Simulation summary

Q: What does DFT-PBEsol give for silver tantalate (AgTaO3) [#167]?
A: The mean electronic relative permittivity is 7.007 and the long-wavelength refractive index (mean over directions) is 2.647.

Q: What does DFT-r2SCAN give for a (11-20) slab of In5NAs4 [#160] (6.3 Å slab)?
A: The ionization potential is 5.11 eV.

Q: What does DFT (LDA) give for Heusler Ni2MnSn [#225] (remark: doubtful: it includes the strain energy of another functional's geometry)?
A: The formation energy is -0.09 eV/atom.
As measured, Ni2MnSn (Fm-3m) has a formation enthalpy of -118.8 kJ/mol, or -0.3078 eV/atom (298 K, direct reaction calorimetry).

Task: estimate the DFT-PBE result for a neutral magnesium self-interstitial (Mg_i) in SrMgSe2 [#166] (-1.5% biaxial strain in the (0001) plane (cubic {111}), 28-atom supercell) (remark: doubtful: a missing or small moment may come from starting with too little spin, or none).
Answer: net spin moment of the cell 0.000 μB and largest spin moment on one atom 0.000 μB

Task: estimate the DFT-PBEsol result for Cu substituting for Rh in MnRhAs [P-62m] (16.7% Cu).
Answer: lattice constant a 6.391 Å, lattice constant c 3.587 Å, mean distance from the doped site to its 4 nearest neighbours 2.429 Å and change in volume per atom -0.625 %

Q: What does DFT-r2SCAN give for the (010) surface of VCo2NiSi2 [P21/m] (3.5 Å film)?
A: The work function is 4.68 eV.

Task: estimate the DFT-PBE result for a (010) slab of CoNiCu [#44] (7.0 Å slab) (remark: doubtful: it includes the strain energy of another functional's geometry).
Answer: surface energy 2.39 J/m2

Q: What does DFT-PBEsol give for a neutral aluminum vacancy defect (VAl) in Ga2AlAsSb2 [#156] (24-atom supercell, elemental reference states) (remark: doubtful)?
A: The formation energy is 1.97 eV.

Task: estimate the DFT-PBE result for MoSiC2 [#186].
Answer: bulk modulus 211 GPa

Q: What does PET-OMat-S+D3(BJ) (machine-learned potential) give for a two-dimensional crystal of ordered SiAs0.5P0.5 [#8] (1 ML)?
A: The formation energy is -0.03 eV/atom.

Task: estimate the DFT-PBEsol result for a neutral gold vacancy defect (VAu) (next to 7 In and 1 Sn) in Au2In3Sn [#160] (calculated in a cell of 24 atoms).
Answer: density of states within about 0.4 eV of the Fermi level 0.396 states/eV per atom

Q: What does HSE06@PBE give for a neutral Te-on-Se antisite (site 2 of 2) in Cd3SeTe2 [Pm] (24-atom cell)?
A: The theoretical widest gap near the Fermi level is 1.306 eV and the theoretical gap between filled and empty levels is 1.306 eV.

Task: estimate the DFT-PBE result for a (001) slab of ordered InP0.5As0.5 [#198] (11.1 Å slab).
Answer: surface energy 0.39 J/m2

Q: What does MEAM (force field) give for a (100) slab of PdNi3 [#59] (6.2 Å slab)?
A: The surface energy is 1.49 J/m2.

Task: estimate the DFT-PBEsol result for a (10-10) slab of wurtzite magnesium oxide (5.7 Å slab).
Answer: surface energy 1.36 J/m2
Measurements on MgO (phase not stated) find a surface energy of 1.2 J/m² (single crystal, 77 K, approximate mean effective surface energy to initiate cleavage, pre-cracked and tested at -196 C, double-cantilever beam cleavage).

Q: What does AM05 give for Na3PSe4 [P-421c]?
A: The theoretical widest gap near the Fermi level is 1.280 eV and the theoretical gap between filled and empty levels is 1.280 eV.